DFT results

compound & symmetry & system & theory & remark & result & experimental value \\
\hline
rhombohedral V$_{3}$PtS$_{7}$Te & R3m, rhombohedral & - & SevenNet-0 (machine-learned potential) & - & formation energy -0.70 eV per atom & - \\
orthorhombic Hf$_{3}$PAs & Cmcm, orthorhombic & - & DFT-LDA & - & density of states within about 0.4 eV of the Fermi level 0.561 states/eV per atom & - \\
tetragonal InP (indium phosphide) & P4$_{2}$/mnm, tetragonal & (100) face, film thickness 14.3 Å & r2SCAN+D3(BJ)-ATM & - & surface energy 0.56 J/m² & InP (F-43m): surface energy = 0.86 J/m² (single crystal, (110) face, indentation bend fracture) \\
monoclinic Cu$_{2}$SiS$_{3}$ & - & gallium atom occupying a silicon lattice site, 1 in every 6 substituted & r2SCAN meta-GGA & - & theoretical widest gap near the Fermi level 1.606 eV; theoretical gap between filled and empty levels 0.000 eV & undoped Cu2SiS3 (Cc): band gap = 2.56 eV (powder) \\
monoclinic ordered NaLuSe$_{1.25}$S$_{0.75}$ & Cm, monoclinic & - & HSE06 hybrid DFT & - & density 5.598 g/cm³; mean distance to the nearest neighbour 2.800 Å; lattice constant a 13.86 Å; lattice constant b 8.005 Å; lattice constant c 8.271 Å; β of the conventional cell 124.0 ° & - \\
orthorhombic Au$_{3}$Cu$_{2}$In & Cmmm, orthorhombic & (010) face, film thickness 19.4 Å & WC & doubtful: it includes the strain energy of another functional's geometry & surface energy 1.12 J/m² & - \\
trigonal CsCdBiBr$_{6}$ & P312, trigonal & (11-20) face, film thickness 14.5 Å & HSE06 hybrid DFT & - & surface energy 0.10 J/m² & - \\
Sr2MgIr4Sb3 & P-4m2 & Pb substituting for Sb (5-fold site), 1 in 12 & HSE06 hybrid DFT & - & density of states within about 0.4 eV of the Fermi level 0.387 states/eV per atom & - \\
cubic IrCoCuSi & F-43m, cubic & - & r2SCAN meta-GGA & - & lattice constant a 5.723 Å & - \\
LN-type zinc metastannate & - & silver atom occupying a tin lattice site, 1 in every 8 substituted & r2SCAN meta-GGA & - & substitution energy 7.00 eV & - \\
V5Mo4 & I4/mmm & neutral N interstitial, 27-atom cell, Mo-rich & OFR2 & doubtful: it includes the strain energy of another functional's geometry & formation energy -2.51 eV & - \\
InGeBr3 & P-1 & neutral Ge vacancy, 30-atom cell & DFT (PBEsol) & - & mean outward shift of the defect site's first shell of neighbours 0.143 Å; largest shift of a host atom 0.808 Å & - \\